Computed values

zircon-type LuPO4 (I41/amd, #141) by DFT (PBEsol) -> computed electronic band gap 5.93 eV [observed: band gap = 8.27 eV (approximate)]
Au2TiYGe2 (P3m1, #156) by AM05 -> computed electronic band gap 0.00 eV
B20 RuGe by SCAN+rVV10 -> computed electronic band gap 0.22 eV [observed: band gap = 0.15 eV (B20 cubic, ceramic, electrical resistivity)]
VBiO4 (Pbcn, #60) by hybrid DFT (HSE06) -> computed electronic band gap 3.74 eV